## dhcp lanthanum
rVV10 results
lattice constant a: 3.791 Å
lattice constant c: 12.166 Å
expt.: a = 3.762 Å (α, hexagonal, 293 K)

## GdNi (space group Cmcm)
r2SCAN+D3 results
lattice constant a: 3.736 Å
lattice constant b: 10.256 Å
lattice constant c: 4.152 Å
expt.: a = 3.778, b = 10.365, c = 4.221 Å (diffraction, on the paper's own axes)

## α-phosphorus sesquisulfide (space group Pnma)
DFT-LDA results
lattice constant a: 9.999 Å
lattice constant b: 9.224 Å
lattice constant c: 13.254 Å
expt.: a = 10.456, b = 9.548, c = 13.625 Å (diffraction, on the paper's own axes)

## InPS4 (space group I-4)
vdW-DF-cx results
lattice constant a: 5.623 Å
lattice constant c: 9.020 Å
expt.: a = 5.6 Å (tetragonal)

## ThCr2Si2-type BaPd2As2
r2SCAN+D4 results
lattice constant a: 4.493 Å
lattice constant c: 10.413 Å
expt.: a = 4.489, c = 10.322 Å (ThCr2Si2-type tetragonal, single crystal, 300 K, powder X-ray diffraction)

## beta-strontium cyanamide (space group R-3m)
r2SCAN+D3 results
lattice constant a: 3.952 Å
lattice constant c: 15.096 Å
expt.: a = 3.973, c = 15.028 Å (293 K, diffraction)

## CsSc(SeO3)2 (space group Pnma)
HSEsol results
lattice constant a: 17.573 Å
lattice constant b: 5.579 Å
lattice constant c: 6.961 Å
expt.: a = 17.48, b = 5.604, c = 6.992 Å (298 K, diffraction, on the paper's own axes)

## strontium bismuth oxide SrBi2O6 (space group P-31m)
revPBE+D3 results
lattice constant a: 5.621 Å
lattice constant c: 5.328 Å
expt.: a = 5.541, c = 5.34 Å (diffraction)

## rock-salt yttrium antimonide
r2SCAN meta-GGA results
lattice constant a: 6.210 Å
expt.: a = 6.165 Å (diffraction)

## Nd2Te3 (neodymium(III) telluride) (space group Pnma)
HSE06+D3 results
lattice constant a: 12.119 Å
lattice constant b: 4.339 Å
lattice constant c: 11.701 Å
expt.: a = 12.186, b = 4.387, c = 11.869 Å (153 K, diffraction, on the paper's own axes)

## BaMnF4 (barium manganese fluoride) (space group Cmc21)
vdW-DF-cx results
lattice constant a: 4.248 Å
lattice constant b: 15.044 Å
lattice constant c: 5.917 Å
expt.: a = 4.219, b = 15.098, c = 6.001 Å (245 K, diffraction, on the paper's own axes)

## beta-iron monoboride (space group Pnma)
revTPSS results
lattice constant a: 5.332 Å
lattice constant b: 2.926 Å
lattice constant c: 3.961 Å
expt.: a = 5.51, b = 2.95, c = 4.06 Å (powder, room-temperature XRD, on the paper's own axes)

## spherocobaltite (cobalt carbonate)
PBE+D3 results
remark: D3 may have made this false
lattice constant a: 4.669 Å
lattice constant c: 14.835 Å
expt.: a = 4.658, c = 14.958 Å (calcite type (cobalticalcite), 299 K, X-ray diffraction)

## B6P (space group R-3m)
SCAN results
lattice constant a: 5.962 Å
lattice constant c: 11.801 Å
expt.: a = 5.984, c = 11.85 Å (rhombohedral)

## alpha-manganese molybdate (space group C2/m)
rVV10 results
lattice constant a: 10.507 Å
lattice constant b: 9.502 Å
lattice constant c: 7.171 Å
cell angle β: 106.95 degrees
expt.: a = 10.469, b = 9.516, c = 7.143 Å (single crystal, single-crystal X-ray diffraction, on the paper's own axes)

## cobalt chromite spinel
revPBE results
lattice constant a: 8.420 Å
expt.: a = 8.328 Å (cubic spinel, ceramic, X-ray diffraction)

## half-Heusler GdPdBi
r2SCANh results
lattice constant a: 6.719 Å
expt.: a = 6.68 Å (single crystal, XRD on crystal facets)

## pyrite-type MnSe2 (space group Pa-3)
revPBE+D3 results
remark: D3 may have made this false
lattice constant a: 6.062 Å
expt.: a = 6.43 Å (cubic)

## Li2SO4·H2O (space group P21)
vdW-DF2 results
lattice constant a: 5.512 Å
lattice constant b: 4.918 Å
lattice constant c: 8.252 Å
cell angle β: 107.57 degrees
expt.: a = 5.448, b = 4.834, c = 8.141 Å (single crystal, 90 K, single-crystal X-ray diffraction, on the paper's own axes)

## skutterudite iridium triarsenide
optB86b-vdW results
lattice constant a: 8.540 Å
expt.: a = 8.467 Å (skutterudite, 298 K)

## NbAu2 intermetallic (space group P6/mmm)
r2SCAN0 results
lattice constant a: 4.650 Å
lattice constant c: 2.708 Å
expt.: a = 4.63, c = 2.73 Å (diffraction)

## rutile magnesium fluoride (space group P42/mnm)
optB86b-vdW results
lattice constant a: 4.657 Å
lattice constant c: 3.074 Å
expt.: a = 4.62, c = 3.05 Å (rutile)

## B2 HfRu (space group Pm-3m)
r2SCAN+D4 results
lattice constant a: 3.226 Å
expt.: a = 3.225 Å (diffraction)

## millerite (nickel(II) sulfide)
revPBE+D3 results
remark: D3 may have made this false
lattice constant a: 9.413 Å
lattice constant c: 3.097 Å
expt.: a = 9.589, c = 3.165 Å (millerite, hexagonal setting, crystal structure quoted from earlier work)